* BaSn₂Zn₂, (100)-oriented slab, about 7 Å thick, with Rb for the outermost Ba: WC density of states within about 0.2 eV of the Fermi level 0.495 states/eV per atom
* Mo₄SSe₇ (space group Pm, monoclinic), Sb substituting for Se (SbSe) (site 5 of 7), 1 in 14: PET-OMat-S (machine-learned potential) (remark: doubtful: it includes the strain energy of another functional's geometry) substitution energy 1.48 eV
* (010) AsCa₄I₂P surface (space group C2/m, monoclinic), 10.9 Å film: DFT-LDA (remark: doubtful: it includes the strain energy of another functional's geometry) surface energy 0.86 J/m2
* B₄Co₄Ni₃Pt (space group Amm2, orthorhombic): PET-OMat-S (machine-learned potential) volume 9.2 Å³/atom
* (110) CsCl-type AlNi surface, 16.2 Å film: AM05 density of states within about 0.2 eV of the Fermi level 0.484 states/eV per atom
* (010) InN₂Sc surface (space group C2/m, monoclinic), 4.9 Å film: PET-MAD-S 1.6 (machine-learned potential) surface energy 2.56 J/m2
* (110) CoFe₂Rh surface (space group P4/mmm, tetragonal), 6.1 Å film: PW91 work function 4.59 eV
* HfO₈Sn₂Ti (space group Imm2, orthorhombic): RPBE formation energy -2.21 eV/atom
* (010) O₂Ti surface (space group Pnma, orthorhombic), 7.5 Å film: PET-OMAD-S (machine-learned potential) surface energy 0.44 J/m2; vs experiment: O2Ti (rutile, P42/mnm): mean surface energy = 2.2 J/m² (surface enthalpy)
* N₄Sc₃Ti (space group Pm-3m, cubic), neutral Sc-site vacancy (VSc), 32-atom cell: r2SCAN meta-GGA density of states within about 0.4 eV of the Fermi level 0.106 states/eV per atom
* Ga₃Zr (space group I4/mmm, tetragonal): PET-OMat-S (machine-learned potential) formation energy -0.48 eV/atom
* (10-10) wurtzite AlN surface (space group P6₃mc, hexagonal), 13.5 Å film: r2SCAN meta-GGA surface energy 2.44 J/m2
* CdSnTe₂ (space group R-3m, rhombohedral), neutral Sn-site vacancy (VSn), 28-atom cell: DFT (PBEsol) density of states within about 0.4 eV of the Fermi level 0.285 states/eV per atom
* C₂VZr (space group P4/mmm, tetragonal), neutral C-site vacancy (v_C) (next to 4 V and 2 Zr), under +1.5% of biaxial strain in the (001) plane, 32-atom cell, from the pure elements: DFT (PBE) (remark: doubtful: it includes the strain energy of another functional's geometry) formation energy -1.49 eV
* CaSb₂Zn₂ (space group P-3m1, trigonal), Cu substituting for Zn (CuZn), 1 in 12: r2SCAN meta-GGA lattice constant a 4.422 Å, lattice constant c 7.456 Å, mean distance from the doped site to its 4 nearest neighbours 2.669 Å, change in volume per atom -0.956 %
* (110) chalcopyrite AgGaS₂ surface, 12.0 Å film: rev-vdW-DF2 (remark: doubtful: it includes the strain energy of another functional's geometry) surface energy 0.52 J/m2
* (100) Ag₂AlSbSr surface (space group I4mm, tetragonal), 8.9 Å film: DFT (PBE) (remark: doubtful: it includes the strain energy of another functional's geometry) surface energy 0.85 J/m2
* As (space group Cmce, orthorhombic), isolated sheet, 3 layers: r2SCAN+D3(BJ) mean distance to the nearest neighbour 2.469 Å, height between the outermost atoms 13.46 Å, mean spacing of the layers 5.542 Å
* AlLuO₆ScY (space group R3, rhombohedral): HSE06 hybrid DFT computed band gap 6.34 eV
* HfNbS4 (space group P2/m): rev-vdW-DF2 density of states within about 0.2 eV of the Fermi level 0.398 states/eV per atom, shear modulus (Hill average) 33.24 GPa, Young's modulus (Hill average) 80.56 GPa, Poisson's ratio (Hill average) 0.212
* C₅GeSi₆ (space group P31m, trigonal): HSE06@PBE computed widest gap near the Fermi level 2.323 eV, computed gap between filled and empty levels 2.323 eV
* TaNbAs2 (space group Imm2), (010) surface, 3.4 Å film: DFT (PBEsol) electron affinity 4.92 eV
* β-AgAlO₂: DFT (PBEsol) volume 12.6 Å³/atom; vs experiment: volume = 12.73 Å³/atom (diffraction)
* VCrBr3Cl3, sheet: HSE06 hybrid DFT (remark: doubtful) electron affinity 4.86 eV